Computed values

In experiments on unstrained ZnS (8-layer polytype, P63mc), the volume is 19.71 Å³/atom (diffraction).
Task: estimate the DFT (PBEsol) result for 8H-ZnS (-4.5% (0001) biaxial strain).
Answer: volume 18 Å³/atom

As measured, NbP (I41md) has a C11 of 350 GPa (tetragonal non-centrosymmetric, single crystal, 77 K, ultrasound pulse-echo) and a C33 of 280 GPa (tetragonal, 1.8 K, ultrasound pulse-echo with density).
Task: estimate the DFT (r2SCAN) result for NbP in No. 109.
Answer: shear modulus (Hill average) 113.6 GPa, Young's modulus (Hill average) 285.5 GPa, elastic constant C11 343.0 GPa, elastic constant C12 152.4 GPa, elastic constant C13 126.6 GPa and elastic constant C33 278.0 GPa

Task: estimate the PBE+U result for Na$_2$Fe$_3$PdO$_6$ in No. 166.
Answer: formation energy -1.4 eV/atom

Q: What does r2SCAN+rVV10 give for a 2D sheet of AlLiBr4 (remark: doubtful: it includes the strain energy of another functional's geometry)?
A: The formation energy is -1.5 eV/atom.

Q: What does PBE+U give for Gd2RuNi2B6 in Cmmm?
A: The volume is 11 Å³/atom.

Q: What does PET-OMAD-S+D3(BJ) (machine-learned potential) give for theta-Al2O3 in C2/m (+1.5% uniaxial strain along [010])?
A: The energy relative to the unstrained cell is 2.249 meV/atom and the uniaxial stress, positive in tension is 5.104 GPa.

In experiments on BaTiO3 (Pm-3m), the band gap is 3.41 eV (thermal gap from high-temperature equilibrium conductivity (above 600 C), conductivity minimum vs PO2).
Q: What does HSE03 give for cubic BaTiO$_3$?
A: The computed smallest direct gap is 3.087 eV.

Task: estimate the DFT (PBEsol) result for ordered EuGa$_{0.5}$Al$_{1.5}$ in No. 166 (-1.5% (0001) biaxial strain) (remark: doubtful).
Answer: density of states within about 0.2 eV of the Fermi level 1.170 states/eV per atom and spin polarisation near the Fermi level 64.91 %

Task: estimate the DFT (PBEsol) result for Sc$_2$InAl$_2$N$_5$ in No. 15.
Answer: electron effective mass 0.45 m_e

Task: estimate the DFT (PBEsol) result for LiVCl$_4$ in No. 109.
Answer: density 2.828 g/cm³, mean distance to the nearest neighbour 2.341 Å, lattice constant a 8.020 Å, lattice constant c 7.292 Å and mean distance from the Cl site to its 3 nearest neighbours 2.422 Å

Task: estimate the DFT (PBEsol) result for GeSn5N8 in F-43m (+3% uniaxial strain along [001]).
Answer: computed smallest direct gap 0.200 eV

Task: estimate the DFT (PBE) result for InGaAlN3 in P3m1 (-1.5% biaxial strain in the (0001) plane).
Answer: electron effective mass 0.13 m_e

Task: estimate the DFT (PBE) result for MgSnN$_2$ in No. 160.
Answer: shear modulus (Hill average) 54.30 GPa, Young's modulus (Hill average) 140.6 GPa, elastic constant C11 212.7 GPa, elastic constant C12 82.15 GPa, elastic constant C13 53.40 GPa and elastic constant C33 221.3 GPa

Q: What does rigid-ion Morse (force field) give for ordered Zr$_{0.25}$Ti$_{0.75}$O$_2$ in No. 115 (ε_[110] = -0.75%, uniaxial)?
A: The energy relative to the unstrained cell is 0.462 meV/atom and the uniaxial stress, positive in tension is -1.615 GPa.

Task: estimate the DFT (PBE) result for NaLaRu$_2$O$_6$ in No. 38 (+3% (001) biaxial strain).
Answer: lattice constant a 7.627 Å, lattice constant b 3.328 Å, lattice constant c 9.706 Å, density 6.201 g/cm³, mean distance to the nearest neighbour 2.110 Å and shortest distance from O to its first shell of neighbours 1.893 Å

Task: estimate the DFT (PBEsol) result for ScAsO4 in I-4.
Answer: formation energy -2.2 eV/atom

Q: What does DFT (PBE) give for LaFe$_5$Sn in No. 194?
A: The lattice constant a is 5.034 Å and the lattice constant c is 20.30 Å.

Task: estimate the DFT (PBE) result for CaGa2P2 in P63/mmc.
Answer: computed smallest direct gap 0.683 eV

In experiments on unstrained LaAlO3 (perovskite, R-3c), the band gap is 5.6 eV.
Task: estimate the HSE03 result for cubic perovskite LaAlO$_3$ (+1% (111) biaxial strain).
Answer: computed smallest direct gap 4.651 eV

Task: estimate the PET-OMAD-S (machine-learned potential) result for In4PN3 in P-43m.
Answer: shear modulus (Hill average) 38.72 GPa, Young's modulus (Hill average) 103.7 GPa, elastic constant C11 141.6 GPa, elastic constant C12 90.25 GPa, elastic constant C44 51.01 GPa and Poisson's ratio (Hill average) 0.339

Task: estimate the DFT (PBEsol) result for Ca$_2$NCl in No. 166 (-3% [0001] uniaxial strain, lateral dimensions fixed).
Answer: lowest optical phonon at the zone centre (negative if imaginary) 149.5 cm⁻¹ and mean electronic relative permittivity 4.836

Q: What does GW (G0W0@PBE) give for ordered Ga$_{0.5}$Sc$_{0.5}$N in No. 156 (keeping the GaAlN$_2$ lattice)?
A: The computed band gap is 4.1 eV.

Task: estimate the r2SCANh result for MoTiMn2O7 in Cm.
Answer: largest spin moment on one atom 4.468 μB

Task: estimate the PBE+U result for Ba$_3$VO$_5$ in No. 140.
Answer: largest spin moment on one atom 0.950 μB